{"formula": "Li2InGaO4", "sg": "I-4, no. 82", "case": "P = 6 GPa", "xc": "DFT-HSE06", "relative volume variation [%]": -6.058}
{"formula": "Mg3Zn2O5", "sg": "C2/m, no. 12", "case": "-0.75% (010) biaxial strain", "xc": "DFT-r2SCAN", "remark": "without LO-TO splitting", "ω_max(Γ) [cm^-1]": 581}
{"formula": "BiSb3S4Te2", "sg": "Cm, no. 8", "case": "uniaxially strained by +2% along [010]", "xc": "HISS", "calculated smallest direct gap [eV]": 1.039}
{"formula": "Hf4IrAu", "sg": "P4/mmm", "xc": "WC", "calculated VBM–CBM gap [eV]": 0.00}
{"formula": "stannite Cu2MnSnS4", "sg": "I-42m, no. 121", "xc": "AM05", "calculated VBM–CBM gap [eV]": 0.00, "experimental value": "band gap 1.59 eV (stannite, direct)"}
{"formula": "gamma-MoC", "case": "+1% (0001) biaxial strain", "xc": "PET-OMAD-S (machine-learned potential)", "mean atomic volume [A^3/atom]": 10.3}
{"formula": "Y2IrSi", "sg": "Amm2, no. 38", "case": "uniaxially strained by +1% along [001]", "xc": "DFT-r2SCAN", "lowest optical-branch frequency at the BZ center (negative for an imaginary mode) [cm^-1]": 92.06}
{"formula": "GaAlNSb", "sg": "Pmc2_1, no. 26", "xc": "MS2", "remark": "doubtful: it includes the strain energy of another functional's geometry", "formation energy per atom [eV/atom]": -0.27}
{"formula": "CdSiAs2", "sg": "P-4m2, no. 115", "xc": "RPA@r2SCAN", "formation energy per atom [eV/atom]": -0.07, "experimental value": "CdSiAs2 (I-42d): formation enthalpy -74.5 kJ/mol"}
{"formula": "InP", "sg": "P4_2/mnm, no. 136", "xc": "DFT-PBEsol", "mean atomic volume [A^3/atom]": 26.8, "experimental value": "InP (F-43m): volume 25.03 Å³/atom (diffraction)"}
{"formula": "ScAu2Ga4", "sg": "R-3m", "xc": "DFT-PBEsol", "lowest optical-branch frequency at the BZ center (negative for an imaginary mode) [cm^-1]": 45.05}
{"formula": "α-CO", "xc": "PET-OMat-S+D3(BJ) (machine-learned potential)", "mean atomic volume [A^3/atom]": 21.0}
{"formula": "Y2ScInN4", "sg": "Cmmm", "case": "+2.4% biaxial strain in the (001) plane, other dimensions held", "xc": "DFT-r2SCAN", "remark": "without LO-TO splitting", "ω_max(Γ) [cm^-1]": 595}
{"formula": "CsRb2TlCl6", "sg": "R3, no. 146", "xc": "DFT-HSE06", "mean atomic volume [A^3/atom]": 38.1}
{"formula": "Cs2KRbAu2P2", "sg": "Pm, no. 6", "xc": "evGW@r2SCAN", "calculated smallest direct gap [eV]": 1.993}
{"formula": "MnCN2", "sg": "P-6m2, no. 187", "xc": "PBEsol+SOC", "remark": "doubtful: the gap is so narrow that the bands may be inverted", "directionally averaged hole effective mass (harmonic mean) [m_0]": 0.838}
{"formula": "Y2SbO2", "sg": "I4/mmm", "xc": "MACE-MPA-0 (machine-learned potential)", "elastic stiffness constant C44 [GPa]": 21.23, "Poisson's ratio νH in the Hill approximation": 0.346, "polycrystalline longitudinal sound velocity [km/s]": 4.851, "polycrystalline transverse sound velocity [km/s]": 2.354, "Debye temperature derived from elastic moduli [K]": 290.7}
{"formula": "NaMgBi", "sg": "F-43m, no. 216", "xc": "DFT-PBEsol", "polycrystalline longitudinal sound velocity [km/s]": 3.303, "polycrystalline transverse sound velocity [km/s]": 1.893, "Debye temperature derived from elastic moduli [K]": 202.9}
{"formula": "Mg9InSi2", "sg": "P4/mmm, no. 123", "xc": "SevenNet-0 (machine-learned potential)", "isotropic shear modulus μ (Hill approximation) [GPa]": 9.57, "Hill Young's modulus EH [GPa]": 26.60, "elastic stiffness constant C11 [GPa]": 54.50, "elastic stiffness constant C12 [GPa]": 33.24, "elastic stiffness constant C13 [GPa]": 32.11, "elastic stiffness constant C33 [GPa]": 56.34}
{"formula": "Au3AsSe4", "sg": "P-43m", "xc": "DFT-PBEsol", "electronic density of states near the Fermi level (within about 0.2 eV) [states/eV per atom]": 0.551, "isotropic shear modulus μ (Hill approximation) [GPa]": 9.22, "Hill Young's modulus EH [GPa]": 26.51, "elastic stiffness constant C11 [GPa]": 76.45, "elastic stiffness constant C12 [GPa]": 67.61, "elastic stiffness constant C44 [GPa]": 15.02}
{"formula": "4H-ZnS", "sg": "P6_3mc, no. 186", "case": "uniaxially strained by -2.4% along [11-20]", "xc": "DFT-r2SCAN", "lowest optical-branch frequency at the BZ center (negative for an imaginary mode) [cm^-1]": 55.67, "directionally averaged lattice thermal conductivity κL at 300 K [W m⁻¹ K⁻¹]": 31.27, "lattice thermal conductivity perpendicular to the c axis at 300 K [W m⁻¹ K⁻¹]": 31.82, "phonon thermal conductivity along the c-axis at 300 K [W m⁻¹ K⁻¹]": 30.18, "direction-averaged lattice contribution to the thermal conductivity at 300 K with every element isotopically pure [W m⁻¹ K⁻¹]": 34.37, "experimental value": "unstrained ZnS (phase not stated): thermal conductivity 26.5 W/(m K) (273 K), thermal conductivity 27 W/(m K) (polycrystal, CVD, multispectral grade); unstrained ZnS (wurtzite, P63mc): thermal conductivity 27 W/(m K) (in the basal plane)"}
{"formula": "CuHf3N4", "sg": "Pm-3m", "xc": "PET-MAD-S 1.6 (machine-learned potential)", "isotropic shear modulus μ (Hill approximation) [GPa]": 152.8, "Hill Young's modulus EH [GPa]": 386.3, "elastic stiffness constant C11 [GPa]": 538.0, "elastic stiffness constant C12 [GPa]": 140.3, "elastic stiffness constant C44 [GPa]": 128.0, "Poisson's ratio νH in the Hill approximation": 0.264}
{"formula": "HfTi2N2", "sg": "Immm, no. 71", "case": "P = 5 GPa", "xc": "HISS", "electronic density of states near the Fermi level (within about 0.2 eV) [states/eV per atom]": 0.267}
{"formula": "LuScZnIn", "sg": "I4/mmm", "case": "+1.5% biaxial strain in the (110) plane", "xc": "DFT-PBEsol", "remark": "without LO-TO splitting", "ω_max(Γ) [cm^-1]": 207}